Simulation summary

We ran DFT-PBEsol on WCo3 (P-6m2, hexagonal) and found that its cell parameter a is 2.613 Å, its c lattice constant is 8.066 Å, its theoretical density is 12.55 g/cc and its mean NN distance is 2.474 Å.

We ran rMS-RPBEl on YCrGa5 (P4/mmm, tetragonal) (FM ordering) and found that its total magnetic moment per atom is 0.41 μ_B/atom.

When C40H24S2 (P-1, triclinic) (at a pressure of 1 GPa) is calculated with rVV10, the me* is 0.68 mₑ.

When a sheet of BiOI (+2.25% biaxial strain in its plane) is calculated with DFT (LDA), the electron affinity (EA) is 5.23 eV.

When Lu2Ru2O7 (Fd-3m) is calculated with DFT-r2SCAN, the average volume per atom is 11.6 Å^3/atom.

When Cs2Rb2Mg4Sb3As (I4mm) is calculated with DFT-r2SCAN, the average volume per atom is 34.3 Å^3/atom.

We ran GFN1-xTB (tight binding) on Ag7Pb (Fm-3m, cubic) and found that its B0 is 108 GPa.

We ran rev-vdW-DF2 on B3N2P (Fmm2, orthorhombic) and found that its average volume per atom is 11.4 Å^3/atom.

We ran r²SCAN+D3(BJ) on Bi3Se4 (R-3m, rhombohedral) (at a pressure of 1.5 GPa) and found that its average volume per atom is 27.9 Å^3/atom. In the lab, Bi3Se4 (R-3m) at ambient pressure shows a volume of 29.67 Å³/atom (diffraction).

We ran DFT-PBEsol on ScPd5As (P4/mmm, tetragonal) and found that its density of states N(E) averaged over approximately EF ± 0.2 eV is 0.228 states/eV per atom, its polycrystalline shear modulus in the Voigt-Reuss-Hill approximation is 66.98 GPa, its Hill-averaged Young's modulus is 177.6 GPa, its C11 is 240.6 GPa, its C12 is 141.8 GPa and its C13 is 128.6 GPa.

When BaAg2C2O6 (P-3, trigonal) is calculated with DFT-r2SCAN (remark: doubtful), the harmonic mean of the directional hole effective masses is 3.039 mₑ.

We ran SevenNet-0 (machine-learned potential) on HfMgTi2Sb2 (I4mm) and found that its lowest zone-centre optic mode frequency (negative when imaginary) is 54.89 cm^-1.